Calculated properties

Ag<sub>2</sub>Mn<sub>3</sub>O<sub>8</sub>Ti (Cmc2<sub>1</sub>, no. 36) by PBE+U -> volume 12.2 Å³/atom
Br<sub>4</sub>PbSr (P4/nmm, no. 129), 8 GPa by PET-MAD-S 1.6+D3(BJ) (machine-learned potential) -> volume 25.6 Å³/atom
MgO<sub>6</sub>Sn<sub>5</sub> (P4mm, no. 99), (001)-plane biaxial strain: +3% by rev-vdW-DF2 -> volume 18.3 Å³/atom
TiWSi4 (F222) by r²SCAN -> volume 13.7 Å³/atom
Ba2LaNbO6 (C2/m), -2.4% biaxial strain in the (001) plane by GGA-PBE -> volume 16.2 Å³/atom; vs experiment: unstrained Ba2LaNbO6 (C2/m): volume = 16.10 Å³/atom (diffraction)
cubic BaBiO<sub>3</sub> (Fm-3m, no. 225) by revTPSS -> volume 16.9 Å³/atom; vs experiment: volume = 16.90 Å³/atom (diffraction)
Au<sub>2</sub>CoSn (Fm-3m, no. 225) by SevenNet-0 (machine-learned potential) (remark: not the ground state) -> volume 18.2 Å³/atom
Co<sub>2</sub>CrFe<sub>3</sub>O<sub>8</sub> (R-3m, no. 166), (0001)-plane biaxial strain: +0.75% by rigid-ion Morse (force field) -> volume 10.5 Å³/atom
Hf<sub>5</sub>S<sub>9</sub>Se (P3m1, no. 156) by PBE+D3(BJ) -> volume 21.8 Å³/atom
MoNbSe<sub>8</sub>W<sub>2</sub> (Pmm2, no. 25), +2% uniaxial deformation along [001] by rev-vdW-DF2 -> volume 21.1 Å³/atom
AsCaSY (P4/mmm, no. 123) by rev-vdW-DF2 -> volume 23.8 Å³/atom
PbAlSiH (P3m1) by rVV10 -> volume 19.6 Å³/atom
Mg4CdS5 (R3m) by GGA-PBE -> volume 23.6 Å³/atom
CuAlO2 (I4mm), at 8 GPa by r²SCAN+D3(BJ) -> volume 11.1 Å³/atom; vs experiment: CuAlO2 (R-3m) at ambient pressure: volume = 10.04 Å³/atom (diffraction)
AsGaInN (P3m1, no. 156), +3.6% uniaxial deformation along [1-100] by PET-OMat-S (machine-learned potential) -> volume 19.6 Å³/atom
AsGa<sub>2</sub>In<sub>2</sub>N<sub>3</sub> (Cm, no. 8) by GGA-PBE -> volume 16.6 Å³/atom